Compound & Space group & System & Functional & Theoretical bandgap [eV] & lab value \\
\hline
rock-salt ZnO & Fm$\bar{3}$m & - & HSE06@PBE & 2.69 & ZnO (phase not stated): band gap 3.37 eV (direct, bulk, approximate) \\
rhombohedral CsNbF$_6$ & R$\bar{3}$ & - & PBE0@PBE & 9.01 & - \\
tetragonal TlScSe$_2$ & I4/mcm & - & r2SCAN & 1.64 & - \\
oldhamite (CaS) & - & - & GW (G0W0@PBE) & 3.96 & band gap 4.4 eV \\
cubic CdSe & F$\bar{4}$3m & - & PBEsol & 0.45 & band gap 1.7 eV (zincblende, 300 K) \\
hawleyite (CdS) & - & under biaxial strain of +2.4% in the (001) plane & PBEsol+D3 & 1.11 & unstrained CdS (sphalerite, F-43m): band gap 2.42 eV (298 K) \\
antifluorite Li2Te & Fm-3m & at 3 GPa & GW (G0W0@PBE) & 3.47 & - \\
tetragonal Ga$_2$AlP$_2$As & I$\bar{4}$m2 & - & HSE06@PBE & 2.11 & - \\
defect chalcopyrite HgGa$_2$S$_4$ & I$\bar{4}$ & - & r2SCAN & 2.19 & band gap 2.84 eV (defect chalcopyrite, 298 K) \\
tetragonal KMgAs & P4/nmm & - & HSE06@PBE & 1.97 & - \\
brucite MgH2O2 & P-3m1 & +2.4% shear strain between [11-20] and [1-100] & PBE0@PBE & 7.24 & - \\
graphite (C) & P63/mmc & +2.4% biaxial strain in the (0001) plane & r²SCAN+rVV10 & 0.00 & unstrained C (graphite, P63/mmc): band gap 0.0 eV (0 K) \\
antifluorite Na$_2$S & - & - & HSE06 & 3.49 & - \\
orthorhombic SiS$_2$ & Ibam & - & GW (G0W0@PBE) & 4.33 & - \\
rutile-type IrO$_2$ & - & under biaxial strain of -1.2% in the (001) plane & LDA & 0.00 & unstrained IrO2 (rutile, P42/mnm): band gap 0 eV (metallic, no gap) \\
cubic Ba$_2$InSbO$_6$ & Fm$\bar{3}$m & - & HSEsol & 2.45 & - \\
tetragonal LiBGeO$_4$ & I$\bar{4}$ & 6 GPa & HSE06@PBE & 6.94 & - \\
trigonal ScInAlN$_3$ & P3m1 & - & GW (G0W0@PBE) & 2.81 & - \\
L12 TaCo3 & Pm-3m & +1% uniaxial strain along [001] & LDA & 0.00 & - \\
tetragonal LiBSiO$_4$ & I$\bar{4}$ & under biaxial strain of +0.8% in the (001) plane & HSE06@PBE & 8.42 & - \\
hexagonal LiBC & P6$_3$/mmc & 6 GPa & HSE06@PBE & 1.60 & - \\
bcc Ta & - & - & optB88-vdW & 0.00 & band gap 0 eV (a metal, no gap) \\
Li2O & Fm-3m & +0.75% shear strain between [001] and [110] & WC & 4.90 & unstrained Li2O (Fm-3m): band gap 8.0 eV (single crystal) \\
InAlPAs & P3m1 & - & HSE06@PBE & 1.97 & - \\
trigonal CaScGeH & P3m1 & fixed CaGaGeH cell & HSE06 & 1.11 & - \\
rhombohedral KLaTe$_2$ & R$\bar{3}$m & - & LDA & 1.43 & - \\
LaScInN3 & I4mm & - & PBEsol & 0.23 & - \\
L21 ZrPd$_2$Al & - & - & LDA & 0.00 & band gap 0 eV (Heusler, a metal, no gap) \\
cubic BN & F$\bar{4}$3m & +2% (001) biaxial strain, out-of-plane dimension fixed & non-SCC DFTB (tight binding) & 8.34 & unstrained BN (cubic (zincblende), F-43m): band gap 6.0 eV (indirect) \\
inverse perovskite LiBaF$_3$ & - & - & LDA & 6.58 & band gap 9.8 eV \\
half-Heusler HfNiSi & - & - & HSE06 & 0.91 & - \\
vacancy-ordered double perovskite Cs$_2$TeBr$_6$ & - & - & LDA & 1.95 & optical gap 2.68 eV (powder, UV-visible absorption) \\